Q: What does r2SCAN meta-GGA give for BBeCa [P63/mmc, #194]?
A: The ΔH_f is 0.19 eV atom⁻¹.

When P4RuSi4 (P1) is measured, the optical gap is 1.9 eV (at an unstated temperature, by diffuse reflectance).
Task: estimate the HSE06 hybrid DFT result for P4RuSi4 [Cc, #9].
Answer: theoretical VBM–CBM gap 1.92 eV

Q: What does r2SCAN meta-GGA give for BaPtZn [P63/mmc]?
A: The cell volume per atom is 26.1 Å³/atom.

Q: What does DD-r²SCANH with spin-orbit coupling give for CaCs2Te2 [Ibam, #72]?
A: The theoretical VBM–CBM gap is 3.92 eV.

Task: estimate the r²SCAN+rVV10 result for Pb2MnReO6 [R3m].
Answer: maximum local magnetic moment 3.95 Bohr magnetons, magnetisation μ_0M 0.36 T, absolute spin polarisation at the Fermi level 100 % and E(lowest non-FM order) − E(FM) 37 meV per magnetic atom

Experiment gives PbSnO3 (Fd-3m) a band gap of 2.8 eV (powder, UV-vis diffuse reflectance).
Q: What does HSE06 hybrid DFT give for PbSnO3 [P-31c]?
A: The theoretical smallest direct gap is 4.23 eV.

Task: estimate the GGA-PBEsol result for B6Cr12La [R-3m, #166].
Answer: density 6.73 g/cm³ and N(E_F) 0.77 per eV per atom

Q: What does r²SCAN+rVV10 give for Br5LaTl2 [Pnma, #62]?
A: The Tl-s weight at the VB edge is 32 %.

Task: estimate the PBE force theorem result for IMn2P [P-3m1, #164] (transition: Néel).
Answer: θ_CW (magnetic force theorem) -2128 K, magnon bandwidth from the magnetic force theorem 157 meV and magnon velocity from the magnetic force theorem 19.5 km s⁻¹

Task: estimate the r²SCAN+rVV10 result for Mn2ZnAl2P4 [P3m1].
Answer: theoretical VBM–CBM gap 0.29 eV

Q: What does DD-r²SCANH with spin-orbit coupling give for As2BaLi2 [I4/mmm, #139]?
A: The DD-r²SCANH E_g(min. direct) − E_g(fundamental) is 0.32 eV.

Q: What does HSE06 hybrid DFT give for LaO3Sb [P21/c, #14]?
A: The theoretical smallest direct gap is 3.08 eV.

Q: What does DD-r²SCANH with spin-orbit coupling give for CuLa3S7Sn [P63, #173]?
A: The DD-r²SCANH E_g(min. direct) − E_g(fundamental) is 0.02 eV.

Task: estimate the r2SCAN meta-GGA result for RbNa2NbO4 [I-42m].
Answer: ΔH_f -2.39 eV atom⁻¹

Task: estimate the r²SCAN+U+rVV10 result for Cl6CrNb [C2/m, #12].
Answer: density 2.95 g/cm³

Task: estimate the r2SCAN meta-GGA result for BaCaSi [Pnma].
Answer: ΔH_f -0.54 eV atom⁻¹

Q: What does PET-MAD, harmonic (on a structure that the potential relaxed and DFT didn't) give for NaNbO2 [P-6m2]?
A: The MLIP-predicted lowest ω_opt(Γ) (< 0 if imaginary) is 180 cm⁻¹, the highest zone-centre mode wavenumber from an ML force field neglecting LO/TO splitting is 607 cm⁻¹, the lowest vibrational wavenumber among modes that double the unit cell (machine-learned force field, negative when imaginary) is 69 cm⁻¹, the largest imaginary phonon frequency from a machine-learning potential (given as negative, 0 if none) is 0 cm⁻¹, the upper limit of the phonon spectrum predicted by an ML potential is 649 cm⁻¹ and the average vibrational frequency calculated with a machine-learned force field is 344 cm⁻¹.

Q: What does GGA-PBE give for Co3MgSb3Ta2 [P3m1, #156]?
A: The density is 9.58 g/cm³, the formation energy with respect to competing phases is -56 meV atom⁻¹, the cohesive energy of the solid is 4.86 eV atom⁻¹ and the N(E_F) is 0.27 per eV per atom.

Q: What does r2SCAN meta-GGA give for AlO6PSi [I222, #23]?
A: The density is 1.78 g/cm³, the formation energy with respect to competing phases is 70 meV atom⁻¹ and the cohesive energy of the solid is 6.03 eV atom⁻¹.

Q: What does r²SCAN+U give for MnO3Se [R-3, #148]?
A: The theoretical VBM–CBM gap is 3.17 eV.

Q: What does r²SCAN+rVV10 give for RbAgAl2Se4 [P2]?
A: The ΔH_f is -0.97 eV atom⁻¹.

Q: What does derived from the RPA on formation and cohesion (on PBEsol's orbitals) give for CsN2V [Fd-3m, #227]?
A: The RPA-calculated energy of formation per atom of nitrogen is -1.44 eV.

Task: estimate the r2SCAN meta-GGA result for Na2O6SnTe [P21/c, #14].
Answer: density 5.65 g/cm³, formation energy with respect to competing phases 43 meV atom⁻¹ and cohesive energy of the solid 4.11 eV atom⁻¹

Q: What does r²SCAN+rVV10 give for CrMoN4Na2 [I-4, #82]?
A: The magnetic moment is 0.00 μB/atom.

Q: What does r2SCAN meta-GGA give for FHOV [Cc, #9]?
A: The ΔH_f is -2.05 eV atom⁻¹.

Q: What does r2SCAN meta-GGA give for ZrPtBe [P-62m]?
A: The magnetic moment is 0.00 μB/atom.

Q: What does GGA-PBE give for CrReMn2H2 [C2/m]?
A: The bulk modulus K is 252 GPa.

Q: What does r2SCAN meta-GGA give for ZnBe4S5 [I-4]?
A: The theoretical VBM–CBM gap is 3.66 eV.

Q: What does r2SCAN meta-GGA give for C2NiPa [P4/nmm, #129]?
A: The cell volume per atom is 11.6 Å³/atom.

Task: estimate the r²SCAN+U result for Ca7Fe2O10 [I4/mmm].
Answer: cell volume per atom 13.5 Å³/atom

Measurements on Cs2Se (phase not stated) find a density of 4.39 g/cm³ (pycnometric) and a cohesive energy of 2.85 eV per atom (heats of formation).
Task: estimate the r²SCAN+rVV10 result for Cs2Se [Fm-3m, #225].
Answer: density 3.94 g/cm³ and cohesive energy of the solid 2.72 eV atom⁻¹

Task: estimate the r²SCAN+U result for FeNb2O6 [C2/m, #12].
Answer: density 5.31 g/cm³